First-principles data

Calculations on CuS (P4/nmm, No. 129) with r2SCAN+rVV10 yield an average volume per atom of 17.0 A^3/atom. In the lab, CuS (P63/mmc) shows a volume of 17.04 Å³/atom (diffraction).
With r²SCAN, we obtain for InZr (P4/mmm, No. 123) an average volume per atom of 21.9 A^3/atom.